Calculated properties

Sr2CaWO6 (P21/c) by r²SCAN → maximum directional lattice thermal conductivity at 300 K from the Boltzmann transport equation with r2SCAN 2.95 W/m·K
ScY₂N₃ (P3̄m1, trigonal) by r²SCAN → maximum directional lattice thermal conductivity at 300 K from the Boltzmann transport equation with r2SCAN 12.13 W/m·K, direction-averaged phonon thermal conductivity of the isotopically pure crystal at 300 K from the Boltzmann transport equation with r2SCAN 11.85 W/m·K, 4ph scattering rate Γ_4ph normalised by the total rate for heat-carrying modes at 300 K (BTE with r2SCAN force constants) 8.9 %, r2SCAN BTE mean free path Λ_50 at 50% thermal conductivity accumulation at 300 K 20.1 nm, κ_L along a at 300 K (BTE, r2SCAN) 12.13 W/m·K, κ_L along b at 300 K (r2SCAN, phonon BTE) 12.13 W/m·K
ilmenite-type ZnSnO3 (R-3) by r²SCAN → maximum directional lattice thermal conductivity at 300 K from the Boltzmann transport equation with r2SCAN 7.61 W/m·K
hawleyite (cadmium sulfide), temperature: 300 by r2SCAN+rVV10 → maximum directional lattice thermal conductivity at 300 K from the Boltzmann transport equation with r2SCAN 12.69 W/m·K, direction-averaged phonon thermal conductivity of the isotopically pure crystal at 300 K from the Boltzmann transport equation with r2SCAN 13.35 W/m·K, 4ph scattering rate Γ_4ph normalised by the total rate for heat-carrying modes at 300 K (BTE with r2SCAN force constants) 36.0 %, r2SCAN BTE mean free path Λ_50 at 50% thermal conductivity accumulation at 300 K 132.2 nm, κ_L along a at 300 K (BTE, r2SCAN) 12.69 W/m·K, κ_L along b at 300 K (r2SCAN, phonon BTE) 12.69 W/m·K [experiment: CdS (greenockite, P63mc): thermal conductivity 14 W/(m K) (in the basal plane)]
KNbSi2O7 (P4bm) by r²SCAN → maximum directional lattice thermal conductivity at 300 K from the Boltzmann transport equation with r2SCAN 2.25 W/m·K
cubic barium fluoride by r²SCAN → maximum directional lattice thermal conductivity at 300 K from the Boltzmann transport equation with r2SCAN 7.96 W/m·K
Mg₄GeN₄ (P1̄, triclinic), temperature: 300 by r²SCAN → maximum directional lattice thermal conductivity at 300 K from the Boltzmann transport equation with r2SCAN 15.15 W/m·K, direction-averaged phonon thermal conductivity of the isotopically pure crystal at 300 K from the Boltzmann transport equation with r2SCAN 14.21 W/m·K, 4ph scattering rate Γ_4ph normalised by the total rate for heat-carrying modes at 300 K (BTE with r2SCAN force constants) 2.8 %, r2SCAN BTE mean free path Λ_50 at 50% thermal conductivity accumulation at 300 K 58.9 nm, κ_L along a at 300 K (BTE, r2SCAN) 13.93 W/m·K, κ_L along b at 300 K (r2SCAN, phonon BTE) 13.69 W/m·K
chalcopyrite SnMgAs₂ by r²SCAN → maximum directional lattice thermal conductivity at 300 K from the Boltzmann transport equation with r2SCAN 14.47 W/m·K, lattice thermal conductivity enhancement on isotopic purification at 300 K (r2SCAN) 2.0 %
olivine-type ScLiSiO₄ by r²SCAN → maximum directional lattice thermal conductivity at 300 K from the Boltzmann transport equation with r2SCAN 5.48 W/m·K
MgB2C2 (Pnnm) by r²SCAN → maximum directional lattice thermal conductivity at 300 K from the Boltzmann transport equation with r2SCAN 82.26 W/m·K
ilmenite-type MgGeO3 (R-3), temperature: 300, grain: 20 by r2SCAN+rVV10 → maximum directional lattice thermal conductivity at 300 K from the Boltzmann transport equation with r2SCAN 19.45 W/m·K, direction-averaged phonon thermal conductivity of the isotopically pure crystal at 300 K from the Boltzmann transport equation with r2SCAN 18.70 W/m·K, 4ph scattering rate Γ_4ph normalised by the total rate for heat-carrying modes at 300 K (BTE with r2SCAN force constants) 2.6 %, r2SCAN BTE mean free path Λ_50 at 50% thermal conductivity accumulation at 300 K 72.4 nm, κ_L along a at 300 K (BTE, r2SCAN) 19.45 W/m·K, κ_L along b at 300 K (r2SCAN, phonon BTE) 19.45 W/m·K
Mg₄Se₃S (R3m, rhombohedral) by r2SCAN+rVV10 → maximum directional lattice thermal conductivity at 300 K from the Boltzmann transport equation with r2SCAN 18.17 W/m·K
Cs2NaGaF6 (R-3m) by r²SCAN → maximum directional lattice thermal conductivity at 300 K from the Boltzmann transport equation with r2SCAN 1.24 W/m·K
HfScNaO₄ (Pmc2₁, orthorhombic) by r²SCAN → maximum directional lattice thermal conductivity at 300 K from the Boltzmann transport equation with r2SCAN 9.92 W/m·K
BeCu₂SiTe₄ (I4̄, tetragonal), temperature: 300 by r²SCAN → maximum directional lattice thermal conductivity at 300 K from the Boltzmann transport equation with r2SCAN 11.35 W/m·K, direction-averaged phonon thermal conductivity of the isotopically pure crystal at 300 K from the Boltzmann transport equation with r2SCAN 11.56 W/m·K, 4ph scattering rate Γ_4ph normalised by the total rate for heat-carrying modes at 300 K (BTE with r2SCAN force constants) 12.9 %, r2SCAN BTE mean free path Λ_50 at 50% thermal conductivity accumulation at 300 K 157.5 nm, κ_L along a at 300 K (BTE, r2SCAN) 11.09 W/m·K, κ_L along b at 300 K (r2SCAN, phonon BTE) 11.09 W/m·K
half-Heusler SnCoTa (F4̄3m, cubic), temperature: 300 by r²SCAN → maximum directional lattice thermal conductivity at 300 K from the Boltzmann transport equation with r2SCAN 23.20 W/m·K, direction-averaged phonon thermal conductivity of the isotopically pure crystal at 300 K from the Boltzmann transport equation with r2SCAN 23.72 W/m·K, 4ph scattering rate Γ_4ph normalised by the total rate for heat-carrying modes at 300 K (BTE with r2SCAN force constants) 3.0 %, r2SCAN BTE mean free path Λ_50 at 50% thermal conductivity accumulation at 300 K 55.8 nm, κ_L along a at 300 K (BTE, r2SCAN) 23.20 W/m·K, κ_L along b at 300 K (r2SCAN, phonon BTE) 23.20 W/m·K [experiment: thermal conductivity 5.7 W/(m K) (300 K, less the electrons' part)]
Bi₂SeS₂ (R3̄m, rhombohedral) by r2SCAN+rVV10 → maximum directional lattice thermal conductivity at 300 K from the Boltzmann transport equation with r2SCAN 3.11 W/m·K
Ag2MgGeS4 (P-42m) by r²SCAN → maximum directional lattice thermal conductivity at 300 K from the Boltzmann transport equation with r2SCAN 1.36 W/m·K
AlSc₃O₆ (Cmc2₁, orthorhombic) by r²SCAN → maximum directional lattice thermal conductivity at 300 K from the Boltzmann transport equation with r2SCAN 5.65 W/m·K
Pt₂NaSe₃ (P6₃mc, hexagonal) by r2SCAN+rVV10 → maximum directional lattice thermal conductivity at 300 K from the Boltzmann transport equation with r2SCAN 4.43 W/m·K
Al₈SbAs₇ (F4̄3m, cubic), temperature: 300, grain: 2 by r²SCAN → maximum directional lattice thermal conductivity at 300 K from the Boltzmann transport equation with r2SCAN 57.08 W/m·K, direction-averaged phonon thermal conductivity of the isotopically pure crystal at 300 K from the Boltzmann transport equation with r2SCAN 57.73 W/m·K, 4ph scattering rate Γ_4ph normalised by the total rate for heat-carrying modes at 300 K (BTE with r2SCAN force constants) 13.0 %, r2SCAN BTE mean free path Λ_50 at 50% thermal conductivity accumulation at 300 K 421.8 nm, κ_L along a at 300 K (BTE, r2SCAN) 57.08 W/m·K, κ_L along b at 300 K (r2SCAN, phonon BTE) 57.08 W/m·K
Sc₂ZnSe₄ (Fd3̄m, cubic) by r2SCAN+rVV10 → maximum directional lattice thermal conductivity at 300 K from the Boltzmann transport equation with r2SCAN 6.84 W/m·K
PtRb₂C₂ (P3̄m1, trigonal) by r²SCAN → maximum directional lattice thermal conductivity at 300 K from the Boltzmann transport equation with r2SCAN 16.56 W/m·K
GeSi2O6 (C2/c) by r²SCAN → maximum directional lattice thermal conductivity at 300 K from the Boltzmann transport equation with r2SCAN 4.95 W/m·K
magnesium peroxide (Pa3̄, cubic) by r²SCAN → maximum directional lattice thermal conductivity at 300 K from the Boltzmann transport equation with r2SCAN 39.42 W/m·K
BiCoZr (F4̄3m, cubic) by r²SCAN → maximum directional lattice thermal conductivity at 300 K from the Boltzmann transport equation with r2SCAN 17.20 W/m·K
Ga₂TeSe₂ (I4₁md, tetragonal) by r²SCAN → maximum directional lattice thermal conductivity at 300 K from the Boltzmann transport equation with r2SCAN 3.04 W/m·K
In₂Zn₅Te₈ (C2, monoclinic), temperature: 300 by r2SCAN+rVV10 → maximum directional lattice thermal conductivity at 300 K from the Boltzmann transport equation with r2SCAN 5.36 W/m·K, direction-averaged phonon thermal conductivity of the isotopically pure crystal at 300 K from the Boltzmann transport equation with r2SCAN 4.66 W/m·K, 4ph scattering rate Γ_4ph normalised by the total rate for heat-carrying modes at 300 K (BTE with r2SCAN force constants) 12.7 %, r2SCAN BTE mean free path Λ_50 at 50% thermal conductivity accumulation at 300 K 106.3 nm, κ_L along a at 300 K (BTE, r2SCAN) 5.10 W/m·K, κ_L along b at 300 K (r2SCAN, phonon BTE) 3.35 W/m·K
strontium polonide (Fm3̄m, cubic) by r²SCAN → maximum directional lattice thermal conductivity at 300 K from the Boltzmann transport equation with r2SCAN 6.29 W/m·K, fraction of bulk lattice thermal conductivity retained at a grain size of 50 nm at 300 K (r2SCAN) 52.4 %
calcium ferrite-type magnesium aluminate (Pnma, orthorhombic) by r²SCAN → maximum directional lattice thermal conductivity at 300 K from the Boltzmann transport equation with r2SCAN 16.11 W/m·K
Hg2GeSe4 (I-4) by r2SCAN+rVV10 → maximum directional lattice thermal conductivity at 300 K from the Boltzmann transport equation with r2SCAN 1.20 W/m·K
Cd₄TeS₃ (R3m, rhombohedral) by r2SCAN+rVV10 → maximum directional lattice thermal conductivity at 300 K from the Boltzmann transport equation with r2SCAN 4.26 W/m·K